Calculated properties

According to HSE06, orthorhombic indium vanadate has a V/N of 13.6 Å³/atom. In experiments on it, the volume is 13.53 Å³/atom (diffraction).
At the r2SCAN level, Ba₂ZnS₃ [Pnma, orthorhombic] shows a V/N of 26.9 Å³/atom. Measurements on it find a volume of 26.74 Å³/atom (diffraction).
According to HSE06, Y₉Ga₅S₂₁ [R3, rhombohedral] has a V/N of 21.1 Å³/atom.
According to HSE06+D3, Mg(OH)Cl [P63mc] has a V/N of 12.3 Å³/atom.
At the r2SCAN level, Nd3Ni2Sn7 [Cmmm] shows a V/N of 24.0 Å³/atom.
At the r2SCAN+rVV10 level, Ca₂Sn₂Bi [Cmmm, orthorhombic] (no spin) shows a V/N of 29.0 Å³/atom.
At the r2SCANh level, BaMg₃GeN₄ [Cm, monoclinic] shows a V/N of 13.6 Å³/atom.
According to PBEsol, TiAu₂ [I4/mmm, tetragonal] has a V/N of 16.4 Å³/atom. Measurements on it find a volume of 16.74 Å³/atom (diffraction).
According to r2SCAN, M′-samarium tantalate has a V/N of 12.8 Å³/atom.
According to r2SCAN+rVV10, TiTeS [P3m1, trigonal] has a V/N of 23.4 Å³/atom.
According to r2SCAN, Sc₂RuAg₃ [P4/mmm, tetragonal] has a V/N of 17.8 Å³/atom.
According to r2SCAN, Ba3CuZn3 [Imm2] has a V/N of 31.8 Å³/atom.